Computed values

compound  space group  system  expt.  functional  remark  calculated electronic band gap [eV]
CuNi  Pnma  (100)-oriented surface, thickness t = 7.0 Å  -  HSEsol  -  0.0
KRhSe2  C2/m  -  -  rVV10  -  0.7
W2K2O7  P2_1/c  (010)-oriented surface, thickness t = 6.9 Å  -  HSE12s  -  3.9
AsS2  P-3m1  -  -  PBEsol+D3(BJ)  -  0.0
VLaO4  I4_1/a  -  VLaO4 (P21/c): optical gap 3.4 eV (roughly, from a Tauc plot that assumes an indirect gap, at room temperature, by diffuse reflectance, on a polycrystal)  HISS  -  5.5
Pd2CuSn4  R-3m  (10-11) surface, 3.7 Å film  -  HSE06  -  0.0
Au2CuCo2Hf3  Ama2  -  -  r2SCAN  -  0.0
TiMn2Ga5  I4/mmm  (100) surface, 7.6 Å film  -  HSE06  -  0.0
Hf2TaRu  P4/mmm  (110) surface, 11.3 Å film  -  MS1  -  0.0
BiAlO4  Cmmm  -  -  WC  -  0.0
AlY2CaO  P4/mmm  -  -  PBEsol  -  0.0
Al5Ti  C2/m  -  -  rev-vdW-DF2  -  0.0
Al4GaFe5  P4/mmm  -  -  HISS  -  0.0
Co3FeSc4  I4/mmm  (100)-oriented surface, thickness t = 10.8 Å  -  HSE06  -  0.0
NiCuAl  Cmcm  (010) surface, 5.9 Å film  -  HSEsol  -  0.0
CaSrBa2Se3S  P1  -  -  HSE06  -  2.8
La2Sr  I4/mmm  (110)-oriented surface, thickness t = 13.2 Å  -  HSE06  -  0.0
Ca5As4P4  C2/m  -  -  HSE06  -  1.7
SrCa2Zn2Si2  R-3m  (11-20) surface, 10.4 Å film  -  HSE12s  -  0.0
MoPAs  C2/m  (110) surface, 8.9 Å film  -  HSE12  -  0.0
Rh2BaGe2  I4/mmm  (101)-oriented surface, thickness t = 3.9 Å  -  HSE06  -  0.0
Ni5ZrB2  Immm  (100)-oriented surface, thickness t = 8.4 Å  -  EV93  -  0.0
ZnRh2Ge  Fm-3m  (110)-oriented surface, thickness t = 10.6 Å  -  HSE12s  -  0.0
KH2MnPO5  Pmn21  (100) surface, 5.7 Å film  -  mTASK  not the ground state; doubtful: the result may have an error that comes from the set-up or the analysis  4.3